{"formula": "RbLuZnWO6", "sg": "P21", "xc": "r2SCANh", "E_f [eV per atom]": -2.57}
{"formula": "Ni3Sn4", "sg": "C2/m, #12", "xc": "r²SCAN", "volume [Å³/atom]": 17.7, "experiment": "volume = 17.86 Å³/atom (diffraction)"}
{"formula": "Cs5GeO3(NH)(NH2)", "sg": "Pc", "xc": "r²SCAN", "density ρ [g/cm3]": 4.16, "atomisation energy per atom [eV per atom]": 3.32}
{"formula": "Zn2Sb2S5", "sg": "Cmc21", "xc": "PET-MAD, harmonic, on a structure that the potential relaxed and DFT didn't", "lowest Γ-point optical phonon frequency from a machine-learned potential (negative if imaginary) [cm⁻¹]": 13, "MLIP highest zone-center phonon frequency without the non-analytical correction [cm⁻¹]": 344, "minimum phonon frequency over cell-doubling q-points with a machine-learned interatomic potential (negative values denote imaginary frequencies) [cm⁻¹]": 6, "MLIP minimum phonon frequency ω_min (negative if imaginary, otherwise 0) [cm⁻¹]": 0, "highest phonon wavenumber calculated with a machine-learning force field [cm⁻¹]": 355, "average vibrational frequency calculated with a machine-learned force field [cm⁻¹]": 182}
{"formula": "PdIn2Se4", "sg": "I4/m, #87", "xc": "r2SCAN+rVV10", "magnetization M [μB/atom]": 0.00}
{"formula": "LaNbV2Se5", "sg": "P1", "xc": "r2SCAN+rVV10", "maximum on-site magnetic moment [Bohr magnetons]": 2.23, "magnetisation μ0M [T]": 0.00}
{"formula": "Zn3SnO5", "sg": "Cmcm, #63", "xc": "the learned potential PET-MAD, at its own relaxed structure and not DFT's", "volume V after geometry optimisation with a machine-learned force field [Å³/atom]": 10.69, "MLIP formation energy (MLIP-relaxed structures) [eV per atom]": -1.589, "ΔE_MLIP vs. competing phases (all phases MLIP-relaxed) [meV per atom]": 138}
{"formula": "Ru4C", "sg": "P2/m", "xc": "r²SCAN", "volume [Å³/atom]": 12.5}